Q: What does GGA-PBEsol give for Nb2Mo2CAs3 (space group P3m1)?
A: The mass density is 8.618 g/cc, the average distance from each atom to its closest neighbor is 2.439 angstrom, the lattice constant a is 3.178 angstrom, the c is 13.54 angstrom and the ⟨d⟩ from the As site to its 6 NNs is 2.572 angstrom.

Q: What does Tersoff (force field) give for Ge<sub>3</sub>Si (space group P3m1) (+0.75% biaxial strain in the (0001) plane)?
A: The total energy per atom referenced to zero strain is 1.464 meV/atom and the direction-averaged in-plane stress σ<sub>ip</sub> (positive for tension) is 1.408 GPa.

Q: What does DFT-LDA give for InGaPAs (space group P-4m2) (+0.75% biaxial strain in the (001) plane) (remark: without LO-TO splitting)?
A: The ω<sub>max</sub>(Γ) is 344 cm⁻¹.

Task: estimate the GGA-PBEsol result for Al<sub>7</sub>N<sub>2</sub>P<sub>3</sub>As<sub>2</sub> (space group Cm).
Answer: mean distance between the Al site and its first-shell neighbors 2.230 angstrom

Task: estimate the PET-OMAD-S (machine-learned potential) result for LuHgAlC<sub>2</sub> (space group P-4m2).
Answer: formation energy 0.62 eV/atom

Q: What does GGA-PBEsol give for Sc2GaN3 (space group I4/mmm) (-2.4% uniaxial strain along [001]) (remark: without LO-TO splitting)?
A: The ω<sub>max</sub>(Γ) is 700 cm⁻¹.

Q: What does HSE give for Cs3Cl2Br (space group Immm) (-3.6% uniaxial strain along [100], other dimensions held)?
A: The theoretical band-gap energy is 5.90 eV.

Task: estimate the vdW-DF-cx result for TaNbO<sub>5</sub> (space group Pm) (-3% uniaxial strain along [001]).
Answer: orientationally averaged effective hole mass (harmonic average) 1.914 mₑ

Q: What does PBE+D3 give for GaSb (gallium antimonide) (remark: without LO-TO splitting)?
A: The ω<sub>max</sub>(Γ) is 217 cm⁻¹.
When it is measured, the highest zone-centre phonon is 225.6 cm⁻¹ (zinc blende, Raman scattering).

Task: estimate the DFT-LDA result for AsBrZn$_2$ (space group R3m).
Answer: wavenumber of the lowest-lying optical phonon at the Brillouin zone centre (negative if imaginary) 39.85 cm⁻¹

Q: What does PW91 give for LiCa<sub>2</sub>InO<sub>4</sub> (space group P4/mmm)?
A: The volume per atom is 13.6 Å³/atom.

Q: What does MACE-MPA-0 (machine-learned potential) give for Ca2MgH4As2O10 (space group P-1)?
A: The volume per atom is 11.0 Å³/atom.

Q: What does GGA-PBEsol give for hexagonal close-packed lanthanum (+2.4% uniaxial strain along [11-20])?
A: The density of states N(E) averaged over approximately E<sub>F</sub> ± 0.2 eV is 1.835 states/eV per atom, the mean Fermi speed is 3.540 10⁵ m/s and the uniaxial stress (+ tensile, − compressive) is 0.848 GPa.

Task: estimate the MACE-MPA-0 (machine-learned potential) result for MgZnSiO4 (space group Imma) (-1.6% biaxial strain in the (001) plane).
Answer: volume per atom 10.0 Å³/atom

Q: What does r2SCAN+rVV10 give for SnZr3S2Se6 (space group Pm) (remark: doubtful: it includes the strain energy of another functional's geometry)?
A: The formation energy is -1.31 eV/atom.

Q: What does GGA-PBE give for CuAu-ordered Ga<sub>2</sub>AsP (space group P-4m2)?
A: The lattice constant a is 3.977 angstrom, the c is 5.624 angstrom, the mass density is 4.580 g/cc and the average distance from each atom to its closest neighbor is 2.421 angstrom.

Q: What does revPBE give for HfP<sub>2</sub>S<sub>6</sub> (space group Fdd2)?
A: The orientationally averaged effective hole mass (harmonic average) is 1.753 mₑ.

Q: What does HSE06@PBE give for SnGeS<sub>4</sub> (space group P-3m1)?
A: The theoretical band-gap energy is 1.36 eV.

Q: What does Stillinger-Weber (force field) give for a freestanding sheet of Mo<sub>2</sub>SSe<sub>3</sub> (+0.75% biaxial strain in its plane)?
A: The wavenumber of the lowest-lying optical phonon at the Brillouin zone centre (negative if imaginary) is 123.6 cm⁻¹.

Q: What does r²SCAN give for Re<sub>3</sub>Al (space group Cmcm)?
A: The volume per atom is 14.7 Å³/atom.

Task: estimate the HSE result for BaCaTi<sub>2</sub>O<sub>6</sub> (space group Imm2).
Answer: theoretical lowest direct band-gap energy E<sub>dir</sub> 3.797 eV

Task: estimate the GGA-PBEsol result for Fe2PdNi (space group P3m1) (at 5 GPa).
Answer: density of states N(E) averaged over approximately E<sub>F</sub> ± 0.2 eV 0.959 states/eV per atom, mean Fermi speed 2.956 10⁵ m/s and spin polarisation in the vicinity of the Fermi level -59.72 %

Q: What does GW (G0W0@PBE) give for Na2SiO3 (space group Cmc21)?
A: The theoretical band-gap energy is 6.76 eV.

Q: What does SCAN give for Cu<sub>2</sub>ZnHfSe<sub>4</sub> (space group I-42m) (remark: doubtful)?
A: The orientationally averaged effective hole mass (harmonic average) is 1.544 mₑ.

Task: estimate the GGA-PBEsol result for Mn (manganese) (space group Im-3m) (remark: not the ground state).
Answer: volume per atom 10.4 Å³/atom
As measured, Mn (I-43m) has a volume of 12.20 Å³/atom (diffraction).

Q: What does PBEsol0 give for In<sub>6</sub>SbAs<sub>2</sub>P<sub>3</sub> (space group P31m) (-2% biaxial strain in the (0001) plane)?
A: The theoretical band-gap energy is 1.04 eV.

Task: estimate the GGA-PBEsol result for La<sub>2</sub>AuAgAl<sub>6</sub> (space group P4mm) (-1% uniaxial strain along [010]).
Answer: theoretical band-gap energy 0.00 eV

Q: What does r²SCAN give for MgLaLuO<sub>4</sub> (space group I4mm)?
A: The electron effective mass is 0.55 mₑ.

Q: What does PBE0@PBE give for SnWO<sub>5</sub> (space group Pm)?
A: The theoretical band-gap energy is 2.80 eV.

Task: estimate the r²SCAN result for NiAuSn<sub>8</sub> (space group C222) (-2% biaxial strain in the (001) plane) (remark: doubtful).
Answer: density of states N(E) averaged over approximately E<sub>F</sub> ± 0.2 eV 0.357 states/eV per atom and total energy per atom referenced to zero strain 9.318 meV/atom

Task: estimate the DFT-LDA result for Al$_{2}$GaInSb$_{4}$ (space group P$\bar{4}$m2).
Answer: formation energy -0.15 eV/atom

Task: estimate the r²SCAN result for a freestanding sheet of GeIn<sub>2</sub>Te<sub>4</sub> (-0.75% biaxial strain in its plane).
Answer: average distance from each atom to its closest neighbor 2.904 angstrom, geometric thickness (center to center of the outermost atoms) 10.44 angstrom, shortest bond length from In to its first coordination sphere 2.859 angstrom and maximum first-shell bond length around indium 3.177 angstrom